Calculated properties

Crystal	Symmetry	Case	Method	Calculated band gap Eg [eV]	expt.
zincblende gallium phosphide	-	-	r2SCAN+D4	1.83	band gap 2.26 eV (approximate)
LiAlSi	F-43m	-	HSE06	0.51	-
cubic rubidium antimonide	Fm-3m	-	PBEsol	0.53	band gap 1.0 eV (cubic, Li3Bi type, p-type)
barium carbonate	R3m	under uniaxial strain of +4.5% in the [0001] direction	GW (G0W0@PBE)	6.82	-
zinc-blende CdSe	F-43m	-	PBE	0.46	band gap 1.7 eV (sphalerite, 300 K, direct)
hcp Rb	P63/mmc	-	r2SCAN	0.00	Rb (phase not stated): band gap 0 eV (a metal, no gap)
cadmium chloride	Pnnm	-	HSE06@PBE	4.01	CdCl2 (phase not stated): band gap 6.7 eV (35 K, approximate, onset of interband transition above exciton peak, reflectance)
rosiaite (lead metaantimonate)	-	(0001)-plane biaxial strain: +2%	GLLB-SC	3.07	PbSb2O6 (P-31m): optical gap 3.54 eV (taking the edge as indirect, at an unstated temperature, by diffuse reflectance, on a powder)
TiWRuC	P63mc	-	PBE	0.00	-
half-Heusler ScPdSb	F-43m	at 6 GPa	HSE06	0.53	ScPdSb (F-43m) at ambient pressure: band gap 0.23 eV
MgCdSe2	R-3m	-	HSE06	1.50	-
Lu3PbC	Pm-3m	lattice parameters set to Sc3PbC values	LDA	0.00	-
CaAuAs	F-43m	-	HSE06	0.00	-
TiNbCN	P4/mmm	-	AM05	0.00	-
AlBNP	P3m1	under uniaxial strain of -1% in the [11-20] direction	LDA	0.98	-
CaAlSiH	P3m1	-	revPBE+D3(BJ)	0.28	-